First-principles data

| Crystal | Space group | System | Theory | Remark | Result | experiment |
|---|---|---|---|---|---|---|
| GeSi3 | #164 | - | LDA | - | volume 20.3 Å³/atom | - |
| SrCa5P3At3 | #8 | under 6 GPa | PBEsol+D3 | - | calculated energy gap 1.63 eV | - |
| LuMoO4Cl | P-1 | +2% biaxial strain in the (001) plane | r2SCAN | - | strain energy 6.527 meV/atom; average in-plane normal stress (+ tensile, − compressive) 2.999 GPa | - |
| YNi4Ga | #65 | - | r2SCAN | - | volume 13.8 Å³/atom | - |
| Mg3AlGaS6 | #160 | - | MACE-MPA-0 (machine-learned potential) | - | bulk modulus 57 GPa | - |
| CaWO4 | I41/a | - | PBEsol | - | Hill shear modulus 28.72 GPa; Hill-averaged Young's modulus 77.12 GPa; elastic stiffness constant C11 142.8 GPa; elastic stiffness constant C12 70.63 GPa; elastic stiffness constant C13 45.93 GPa; elastic stiffness constant C33 128.7 GPa | shear modulus = 37 GPa, Young's modulus = 96 GPa, C11 = 143.87 GPa (single crystal), C12 = 61 GPa (scheelite, single crystal, 298 K), C13 = 41 GPa (scheelite, single crystal, 298 K), C33 = 127 GPa (tetragonal, single crystal, 298 K) |
| HgZn3S4 | P-43m | - | r2SCAN | - | calculated minimum direct band gap 1.742 eV | - |
| rock-salt ZnO | - | -0.5% [001] uniaxial strain | rigid-ion Morse (force field) | - | volume 9.0 Å³/atom | unstrained ZnO (P63mc): volume = 11.90 Å³/atom (298 K, diffraction) |
| Rh2B3 | #194 | - | SCAN | - | density of electronic states g(E) within roughly 0.2 eV on either side of the Fermi level 0.365 states/eV per atom | - |
| MoP2 | #12 | under 3 GPa | HSE06 | without LO-TO splitting | highest Γ-point phonon frequency 524 cm-1 | - |
| IrAl6Si2 | #189 | - | PBEsol | - | density of electronic states g(E) within roughly 0.2 eV on either side of the Fermi level 0.203 states/eV per atom | - |
| Sn7C | #215 | - | optB88-vdW | - | density of electronic states g(E) within roughly 0.2 eV on either side of the Fermi level 0.392 states/eV per atom | - |